DFT results

La4IrPtI2 (P2/m) by r²SCAN+rVV10 -> states at the Fermi level per eV per atom of its element (La 5d) 0.79, states at the Fermi level per eV per atom of its element (La 4f) 0.10, states at the Fermi level per eV per atom of its element (Ir 5d) 0.047, states at the Fermi level per eV per atom of its element (Pt 5d) 0.034, states at the Fermi level per eV per atom of its element (I 5p) 0.049
Mo3ReBe8 (P3m1) by r2SCAN meta-GGA -> permittivity at 633 nm (ε1) 4.6, permittivity at 633 nm (ε2) 32
Cs3LaDy2Se6 (C2/m) by r²SCAN+rVV10 -> electron density of states mass 1.2 m_e, effective density of conduction states at 300 K 3.3e+19 per cm³, distance to the next conduction band 0.45 eV, hole mass 0.92 m_e, hole density of states mass 1.7 m_e, effective density of valence states at 300 K 5.4e+19 per cm³
Sc2TiAl9 (P4/mmm) by r2SCAN meta-GGA -> reflectance (450 nm) 57 %, reflectance (550 nm) 58 %, reflectance (633 nm) 56 %, reflectance (650 nm) 54 %
C8H5BrO3 (P21/c) by r²SCAN+rVV10 -> energy above hull 284 meV/atom, cohesive energy 5.18 eV/atom, density 2.11 g/cm³
Y6GaAl5 (Cmmm) by r2SCAN meta-GGA -> unscreened plasma energy of free electrons 3.74 eV, lowest plasmon 13.71 eV, plasmonic quality −ε1/ε2 at 633 nm 0.06, sunlight absorbed by an opaque piece 41 %, daylight through a 10 nm film 16 %, width of hyperbolic range 0.00 eV
CsMgSbS3 (P21/m) by HSE06 hybrid DFT -> calculated band gap 2.32 eV
Ag4Sn2Se5 (R-3m) by HSE06 hybrid DFT -> calculated band gap 0.00 eV
Y8As4P3S (R-3m) by r2SCAN meta-GGA -> unscreened plasma energy of free electrons 3.03 eV, lowest plasmon 0.89 eV, width of clear window above plasmon 0.39 eV, sunlight absorbed by an opaque piece 65 %, daylight through a 10 nm film 41 %, width of hyperbolic range 0.00 eV
CaRhIrSi2 (I-4m2) by r2SCAN meta-GGA -> states at the Fermi level 0.26 per eV per atom
Ba3Al2GeSi (Imm2) by r2SCAN meta-GGA -> bulk modulus 37 GPa
Pr2Mn3Cu9As7 (P-6) by r2SCAN meta-GGA -> volume 16.1 Å³ per atom [expt.: volume 16.13 Å³/atom (173 K, diffraction)]
HfZnIn2 (P4/mmm) by r2SCAN meta-GGA -> colour CIELAB (L*) 81, colour CIELAB (a*) -1, colour CIELAB (b*) -2, colour CIELAB (C*) 2
RbAlTiO4 (Pna21) by r2SCAN meta-GGA -> electrons per atom (filled shells, O 2p) 5.1, band centre from the valence band top (filled shells, O 2p) -1.66 eV
Ba3Mg20In14 (Pm-3m) by r2SCAN meta-GGA -> mean Bader basin volume (Ba) 29.6 Å³, mean Bader basin volume (Mg) 9.7 Å³, mean Bader basin volume (In) 46.3 Å³
Ag2AuSiSe4 (I-42m) by r²SCAN+rVV10 -> mean Bader basin volume (Ag) 22.5 Å³, mean Bader basin volume (Au) 26.5 Å³, mean Bader basin volume (Si) 8.9 Å³, mean Bader basin volume (Se) 28.7 Å³